Computed values

| crystal | space group | system | method | remark | result | experiment |
|---|---|---|---|---|---|---|
| NiOsPtRh | Pmmm | lattice fixed to that of FeRhPtNi | PBEsol | - | average nearest-neighbor distance ⟨d_NN⟩ 2.597 angstrom; mean Os-site bond distance (CN = 12) 2.632 angstrom | - |
| Hg₂MgTe₄Zn | P4̄m2 | uniaxially strained by -0.5% along [001] | CHGNet 0.3.0 (machine-learned potential) | - | volume 34.2 Å³ per atom | - |
| LiRhSnZr | F4̄3m | - | r2SCAN | - | heat of formation -0.83 eV atom⁻¹ | - |
| PtAgF6 | R-3 | at 12 GPa | PET-MAD-S 1.6 (machine-learned potential) | - | volume 11.4 Å³ per atom | - |
| PbCdSSe | Cm | on the lattice of PbHgSSe | PBEsol | - | electron effective mass m* 0.22 m_e | - |
| Nb₃Rh | Pm3̄n | - | HSE06 | - | theoretical VBM–CBM gap 0.00 eV | band gap 0 eV (a metal, no gap) |
| Na2SrBe2F8 | R-3m | - | PBEsol | - | volume 11.6 Å³ per atom | - |
| In2GaP2As | I4mm | - | revTPSS | - | theoretical VBM–CBM gap 0.00 eV | - |
| CaNS₃ | R3̄ | - | r²SCAN+rVV10 | doubtful: it includes the strain energy of another functional's geometry | heat of formation -0.57 eV atom⁻¹ | - |
| CoPt2 | I41/amd | spins ferromagnetic | r2SCAN | - | D(E) averaged from about 0.4 eV below to about 0.4 eV above E_F 0.896 states/eV per atom; degree of spin polarisation around E_F -49.42 %; maximum site-projected spin moment 2.256 μB | - |
| RaCr2Bi2 | I4/mmm | at 1.5 GPa | PBEsol | - | net magnetization 0.00 Bohr magnetons per atom | - |
| NaMnAs2 | I4/mmm | at 1.5 GPa | PBEsol | - | D(E) averaged from about 0.2 eV below to about 0.2 eV above E_F 0.420 states/eV per atom; maximum site-projected spin moment 2.375 μB | - |